Calculated properties

compound	space group	system	method	remark	result	measured
TaRhCo2	P4/mmm	-1% biaxial strain in the (100) plane	GGA-PBEsol	-	computed band gap 0.00 eV	-
tetragonal CsRbPtH4	I-4m2, tetragonal	-	mBJ	doubtful	directionally averaged hole effective mass (harmonic mean) 9.257 mₑ	-
palmierite-type strontium orthovanadate	-	+2% biaxial strain in the (10-10) plane	HSE	-	out-of-plane strain ε⊥ for the (10-10) orientation -1.882 %	-
wurtzite ZnS	P63mc	-	AM05	-	directionally averaged hole effective mass (harmonic mean) 0.455 mₑ	hole mass = 1.4 m_e (along c, top)